DFT results

| Compound | Space group | System | Theory | Remark | Result | lab value |
|---|---|---|---|---|---|---|
| Y3AlO6 | Cm | - | PBEsol | - | average volume per atom 13.9 Å^3/atom | - |
| GaP | R-3m | - | GFN1-xTB (tight binding) | - | average volume per atom 23.6 Å^3/atom | GaP (F-43m): volume 20.24 Å³/atom (diffraction) |
| IrCo2NiAl4 | Pmm2 | - | PBEsol | - | electronic DOS in a window of about ±0.2 eV centered on the Fermi energy 0.550 states/eV per atom; spin polarisation near the Fermi level 3.25 %; maximum spin magnetic moment on a single atom 0.229 μB | - |
| InAlSb2 | R3m | -2% uniaxial strain along [0001] | PBE | - | average volume per atom 32.8 Å^3/atom | - |
| stannite Cu2HgGeS4 | I-42m | -2% (001) biaxial strain | PBEsol | - | strain energy 4.410 meV atom⁻¹; mean in-plane normal stress in the tension-positive convention -1.770 GPa | - |
| LaAlO3 | Imma | +3.6% (001) biaxial strain, out-of-plane dimension fixed | PBEsol | doubtful | hole effective mass (harmonic mean over directions) 1.762 m_e | - |
| CrS2 | P-3m1 | uniaxial strain ε = -1.2% along [1-100] | rev-vdW-DF2 | - | electronic DOS in a window of about ±0.2 eV centered on the Fermi energy 0.667 states/eV per atom; mean carrier speed at the Fermi energy 2.643 10⁵ m/s; spin polarisation near the Fermi level 85.90 %; maximum spin magnetic moment on a single atom 2.286 μB; strain energy 0.962 meV atom⁻¹; tension-positive uniaxial stress -1.403 GPa | - |
| AlBAs2 | Cmm2 | - | r2SCAN+rVV10 | doubtful: it includes the strain energy of another functional's geometry | ΔE_f 0.32 eV per atom | - |
| GaAl4PAs4 | R3m | - | PBE | - | cell parameter a 4.021 Å; unit cell dimension c 49.23 Å; volumetric mass density 3.672 g/cm^3; mean nearest-neighbour (NN) spacing 2.451 Å; d_min(As–first shell) 2.467 Å; distance from arsenic to the furthest atom in its first coordination sphere 2.484 Å | - |
| PbSbS2Br | C2/m | uniaxial strain ε = +1% along [100] | WC | - | calculated E_g 1.12 eV | - |
| Fe3GaN | Pm-3m | - | PET-OMat-S (machine-learned potential) | - | average volume per atom 10.3 Å^3/atom | - |
| Ge3SnTi2O9 | P4/mmm | - | PBE | without LO-TO splitting | highest-frequency Γ mode without LO–TO splitting 821 cm^-1 | - |
| O3Br | - | isolated sheet | PBE | - | electron affinity (EA) 7.16 eV | - |
| BiSbSe2Te | - | isolated sheet, +1.5% in-plane biaxial strain | PBEsol | - | mean nearest-neighbour (NN) spacing 2.899 Å; vertical height h between the lowest and highest atoms 7.071 Å; d_min(Sb–first shell) 2.815 Å; distance from antimony to the furthest atom in its first coordination sphere 3.142 Å | - |
| Cs5RbBr6 | P2/m | - | HSE06+D3(BJ) | - | calculated minimum direct band gap 5.395 eV | - |
| Cu2S | Pn-3m | - | HSE06+D4 | - | calculated E_g 2.57 eV | Cu2S (phase not stated): band gap 1.2 eV |